orthorhombic ScSbTe3 in Fddd, no. 70 / HSE06 / mean atomic volume: 32.8 Å3/atom
cubic Y2Pd2O7 in Fd-3m, no. 227 / r²SCAN / mean atomic volume: 11.8 Å3/atom
tetragonal Zn2TiGeN4 in I-4, no. 82 / HSE06 / mean atomic volume: 11.7 Å3/atom
orthorhombic NbP2 (niobium diphosphide) in Cmc2_1, no. 36 / r²SCAN / mean atomic volume: 16.2 Å3/atom
hexagonal RbNbS2 in P-6m2, no. 187 / r²SCAN+rVV10 / mean atomic volume: 20.9 Å3/atom
cubic TiCuIn in F-43m, no. 216 / r²SCAN / mean atomic volume: 18.0 Å3/atom
cubic MoRu2Zn in Fm-3m, no. 225 / HSE06 / mean atomic volume: 13.8 Å3/atom
orthorhombic Rb8Au2O in Cmmm, no. 65 / r²SCAN / mean atomic volume: 51.8 Å3/atom
SrPbNdCoTi2O9 in P3c1 / r²SCAN+rVV10 / mean atomic volume: 11.4 Å3/atom
Ge3As2 in R-3m / optB86b-vdW / mean atomic volume: 20.2 Å3/atom
pyrite-type nickel diphosphide / HSE06 / mean atomic volume: 13.2 Å3/atom; vs measured: NiP2 (C2/c): volume 14.50 Å³/atom (diffraction)
hexagonal Zr5Si3B in P6_3/mcm, no. 193 / r²SCAN / mean atomic volume: 17.5 Å3/atom
monoclinic Zr4O5N2 in C2/c, no. 15 / r²SCAN / mean atomic volume: 12.4 Å3/atom
orthorhombic Fe2GeO5 in Imm2, no. 44 / r²SCAN+U / mean atomic volume: 11.1 Å3/atom
scheelite-type zirconium germanate / r²SCAN / mean atomic volume: 10.5 Å3/atom; vs measured: volume 10.41 Å³/atom (diffraction)
CaSn2S4 in Cmmm / r²SCAN+rVV10 / mean atomic volume: 23.1 Å3/atom